La$_{2}$CoN$_{2}$ (I4/mmm)
functional: r2SCAN
remark: the magnetic order is undecided
maximum atomic magnetic moment μ$_{max}$: 1.50 μB
saturation magnetic polarisation J$_{s}$: 0.00 T
absolute spin polarisation at the Fermi level: 0.00 %
energy change from FM to the most stable non-FM ordering: -1 meV per magnetic atom

Be2AsBr (I-42d)
functional: r2SCAN
enthalpy of formation: -0.43 eV atom⁻¹

(10-14) W$_{2}$Mo$_{2}$C$_{3}$O$_{2}$ surface (R-3m)
functional: r2SCAN
work function: 5.54 eV

V$_{4}$Au$_{2}$C$_{3}$ (P-6m2)
functional: r2SCAN
enthalpy of formation: -0.47 eV atom⁻¹

(112) Zr$_{2}$Bi surface (I4/mmm)
functional: r2SCAN+rVV10
work function: 3.87 eV

BaIrGe$_{3}$ (Cmcm), neutral vacant barium site, barium chemical potential at its upper limit
functional: r2SCAN
E$_{f}$: 3.86 eV

NaCdZn2GaSe4S (P212121)
functional: r2SCAN
elastic shear modulus: 21 GPa
Young's modulus: 56 GPa

TaNbN2 (Pmm2)
functional: r2SCAN
D$_{calc}$: 11.58 g cm⁻³
energy relative to competing phases: 15 meV/atom
cohesive energy per atom: 7.33 eV atom⁻¹
total density of states (TDOS) at E$_{F}$: 0.03 per eV per atom

(010) CaPdIn$_{2}$ surface (Cmcm), slab: large
functional: r2SCAN
H adsorption energy (r2SCAN): -0.09 eV
DFT-r2SCAN CO adsorption energy: -0.81 eV
r2SCAN adsorption energy of H relative to that of CO: 0.72 eV

SrTe$_{2}$O$_{7}$ (P2$_{1}$2$_{1}$2$_{1}$)
functional: r2SCAN
D$_{calc}$: 5.07 g cm⁻³
energy relative to competing phases: 43 meV/atom
cohesive energy per atom: 4.13 eV atom⁻¹

Cu$_{2}$Si (I4/mmm)
functional: r2SCAN
net magnetization: 0.00 Bohr magnetons per atom

LiAl$_{2}$SiB$_{3}$O$_{10}$ (P-1), NM calculation
functional: r2SCAN
cell volume per atom: 7.7 Å³/atom

WRe$_{2}$Co (Cmcm)
functional: r2SCAN
cell volume per atom: 13.9 Å³/atom

Th$_{3}$HfO$_{8}$ (Pm-3m)
functional: G0W0 from r2SCAN
one-shot GW band gap: 4.88 eV

Cd$_{4}$BeTe$_{5}$ (I-4)
functional: r2SCAN
r2SCAN-calculated ε$_{inf}$: 7.46

aluminum tetraoxycarbide (Al$_{4}$CO$_{4}$) (Cc)
functional: r2SCAN
compression modulus: 139 GPa

LiSrYbAlSbSe$_{2}$ (P6$_{3}$/mmc)
functional: r2SCAN
net magnetization: 0.00 Bohr magnetons per atom

Al$_{14}$Si$_{3}$N$_{18}$ (P3m1)
functional: r2SCAN
cell volume per atom: 10.5 Å³/atom

wolframite-type MgWO4 (P2/c)
functional: r2SCAN
compression modulus: 150 GPa
experiment: bulk modulus = 144 GPa (single crystal, high-pressure single-crystal diffraction of Macavei and Schulz)

Ta$_{15}$SnGeC$_{14}$ (P2$_{1}$/m)
functional: r2SCAN
cell volume per atom: 12.0 Å³/atom

Lu15RuW8O48 (P2)
functional: HSE06
computed bandgap: 2.61 eV

Mg$_{3}$In$_{6}$SnTe$_{6}$I$_{8}$ (P3m1)
functional: r2SCAN+rVV10
computed bandgap: 1.18 eV

(010) GaAl$_{3}$O$_{6}$ surface (Pna2$_{1}$)
functional: r2SCAN
remark: about 1.1 eV less on a face of like energy; a learned potential puts a cut that couldn't be used 0.34 J/m² lower
semilocal ionization energy: 8.28 eV
semilocal electron affinity χ = E$_{vac}$ − E$_{C}$: 3.51 eV

CaY6Mn5O18 (P21)
functional: r2SCAN+U
cell volume per atom: 11.6 Å³/atom